| Crystal | Space group | Case | Method | Remark | Result | experiment |
|---|---|---|---|---|---|---|
| sodium antimonite | C2/c | (110) facet, slab thickness = 9.2 Å | SCAN | doubtful: it includes the strain energy of another functional's geometry | specific surface energy 0.4 J/m² | - |
| In$_{2}$Al$_{3}$P$_{3}$As$_{2}$ | R3m | (11$\bar{2}$0) facet, slab thickness = 4.0 Å | DFT (PBEsol) | - | CBM depth below vacuum 3.8 eV | - |
| AlGaPAs | Pmc21 | - | LAK | doubtful: it includes the strain energy of another functional's geometry | Al$_{2}$PAs–Ga$_{2}$PAs mixing energy (Pmc21 endmembers as reference) 2.098 meV atom⁻¹ | - |
| WMo$_{2}$ | - | (001) film, ~13 Å slab cut parallel to the {110} planes of the cubic parent structure | PW91 | - | DOS within ~0.2 eV of E$_{F}$ 0.777 states/eV per atom | - |
| SrCaHfGeO$_{6}$ | F$\bar{4}$3m | - | HSE06@PBE | - | computed E$_{gap}$ 6.4 eV | - |
| YInN$_{2}$ | R$\bar{3}$m | neutral point defect Va$_{\mathrm{N}}$, 28-atom host supercell, chemical potentials taken from the elemental phases | DFT (PBE) | doubtful: it includes the strain energy of another functional's geometry | defect formation enthalpy ΔH$_{f}$ 3.2 eV | - |
| PdSeS | P2$_{1}$/c | (010) facet, slab thickness = 8.5 Å | HSE06 hybrid DFT | - | ionization potential 5.3 eV | - |
| Hf6ZrTiO16 | Amm2 | - | SevenNet-0 (machine-learned potential) | - | Γ-point frequency of the computational cell's topmost phonon branch 724.8 cm^-1; Hf$_{3}$TiO$_{8}$–Hf$_{3}$ZrO$_{8}$ mixing energy (I$\bar{4}$2m endmembers as reference) 11.56 meV atom⁻¹ | - |
| Sn$_{3}$Si$_{11}$C$_{2}$ | Cm | - | DFT (PBEsol) | - | average distance from Sn to the nearest atom 2.431 Å | - |
| molybdenum | Im$\bar{3}$m | point defect W$_{\mathrm{Mo}}$, 1-in-32 replacement | DFT (PBE) | - | DOS within ~0.4 eV of E$_{F}$ 0.672 states/eV per atom | - |
| BN | F-43m | (110) surface, 9.0 Å film | DFT-LDA | - | ionization potential 7.0 eV | - |
| barium titanate | C222$_{1}$ | neutral point defect Ti$_{\mathrm{i}}$, 30-atom host supercell, chemical potentials taken from the elemental phases | MACE-MPA-0 (machine-learned potential) | - | defect formation enthalpy ΔH$_{f}$ 2.9 eV | - |
| RbLaMg$_{2}$O$_{4}$ | P4/mmm | - | DFT (PBEsol) | - | computed E$_{gap}$ 0.9 eV | - |
| ZrTaC$_{2}$ | R$\bar{3}$m | (11$\bar{2}$0) facet, slab thickness = 8.0 Å | DFT (PBE) | - | E$_{vac}$ − E$_{F}$ 3.6 eV | - |
| YAgTe$_{2}$ | P$\bar{4}$2$_{1}$m | (100) facet, slab thickness = 13.8 Å | DFT (PBEsol) | - | ionization potential 5.3 eV | - |
| HfZrSn$_{2}$S$_{4}$Se$_{4}$ | P3m1 | - | rev-vdW-DF2 | - | cell length a 3.742 Å; unit cell dimension c 24.27 Å | - |
| MoSeTe | Cm | sheet, 2-layer-thick film | HSE06@PBE | doubtful | ionization potential 4.9 eV | - |
| CuInS2 | P63/mmc | - | DFT (PBE) | - | cell length a 3.939 Å; unit cell dimension c 14.05 Å | - |
| hexagonal graphite (carbon) | - | sheet, 2-layer-thick film | r²SCAN+rVV10 | - | E$_{vac}$ − E$_{F}$ 4.3 eV | C (P63/mmc): work function 4.8 eV (film, 7 layers, Kelvin probe force microscopy in ultra-high vacuum) |
| V2N | I41/amd | (110) surface, 4.2 Å film | DFT (PBEsol) | - | mean NN distance 1.883 Å; distance between the top and bottom atomic planes of the slab 2.860 Å; smallest interatomic separation 1.838 Å | - |
| WTeS | C2/m | - | PBE+D3(BJ) | - | hole conductivity effective mass (directional harmonic mean) 1.042 m_e | - |
| Al$_{4}$GeO$_{8}$ | C2/m | (001) facet, slab thickness = 22.7 Å | DFT (PBEsol) | - | ionization potential 6.7 eV | - |
| AuGa | Pnma | - | WC | doubtful: the k-mesh, or the interpolation on it, may be too coarse | DOS within ~0.4 eV of E$_{F}$ 0.258 states/eV per atom | - |
| Si$_{2}$CGe | P3m1 | (11$\bar{2}$0) facet, slab thickness = 5.1 Å | PET-MAD-S 1.6 (machine-learned potential) | - | specific surface energy 0.7 J/m² | - |